Computed values

We ran LDA+SOC on rhombohedral MoAu3 (R-3m) (on the lattice of MoPd3) and found that its density of states N(E) averaged over approximately E_F ± 0.2 eV is 0.604 states/eV per atom.

We ran PBEsol on Ge3Si7 (R3m) and found that its elastic stiffness constant C13 is 38.49 GPa, its elastic stiffness constant C33 is 180.0 GPa, its elastic stiffness constant C44 is 52.91 GPa, its Poisson's ratio (Voigt–Reuss–Hill average) is 0.222, its Vickers hardness (empirical model) is 8.876 GPa and its aggregate compressional wave velocity V_P is 7.048 km/s.

When orthorhombic FeCoB2 (Imm2) is calculated with HSE06 (remark: doubtful: a missing or small moment may come from starting with too little spin, or none), the E_form is 0.27 eV per atom.

We ran HSE06 on monoclinic MgHgZn2Te2Se2 (C2) and found that its E_form is -0.73 eV per atom.

When NiAs-type AlAs (P63/mmc) is calculated with r2SCAN, the volume is 18.1 Å³ per atom. Experiment gives AlAs (F-43m) a volume of 22.67 Å³/atom (diffraction).

We ran r²SCAN+rVV10 on trigonal TaPtS3Se (P3m1) and found that its lowest ω_opt(Γ) (< 0 if imaginary) is 25.66 cm⁻¹.

We ran r2SCAN on cubic Cr6PdPtN2 (Fm-3m) (+2.25% shear strain between [001] and [110]) and found that its DOS spin polarization near E_F is 46.05 % and its shear stress is 2.602 GPa.

When Co3PdMn4 (Im-3m) (on the lattice of Co3NiMn4) is calculated with HSE06 (remark: without LO-TO splitting), the highest phonon wavenumber at q = 0 (without LO–TO splitting) is 300 cm⁻¹.

We ran PBEsol on HfNbC (R3m) and found that its elastic Debye temperature θ_D is 299.5 K.

We ran PBEsol on orthorhombic ordered Hf0.5Ti0.5Nb4 (Cmmm) and found that its lowest ω_opt(Γ) (< 0 if imaginary) is 34.72 cm⁻¹.

We ran PET-OMat-S (machine-learned potential) on Ni2Cu2Al (I4/mmm) and found that its Hill-averaged shear modulus G_H is 43.11 GPa, its Hill Young's modulus E_H is 118.6 GPa, its elastic stiffness constant C11 is 180.4 GPa, its elastic stiffness constant C12 is 145.2 GPa, its elastic stiffness constant C13 is 155.2 GPa and its elastic stiffness constant C33 is 158.9 GPa.

When tetragonal V3HfCN3 (I4mm) is calculated with PBEsol+DMFT, the largest paramagnetic-state d-shell local moment at long times is 0.633 Bohr magnetons, the largest instantaneous d-shell magnetic moment is 1.837 Bohr magnetons and the quasi-particle mass in units of the bare band mass is 1.863.

When Mg2ScSn (P4/mmm) (at 6 GPa) is calculated with r2SCAN, the volume is 19.9 Å³ per atom.

We ran r2SCAN on NbTa3CN3 (P3m1) and found that its E_form is -1.09 eV per atom.

When monoclinic P4O2S2TeSe (Cm) is calculated with rVV10, the m_e* is 0.22 mₑ.

When monoclinic Cu5In (C2/m) is calculated with PET-OMat-S (machine-learned potential), the lowest ω_opt(Γ) (< 0 if imaginary) is 74.46 cm⁻¹.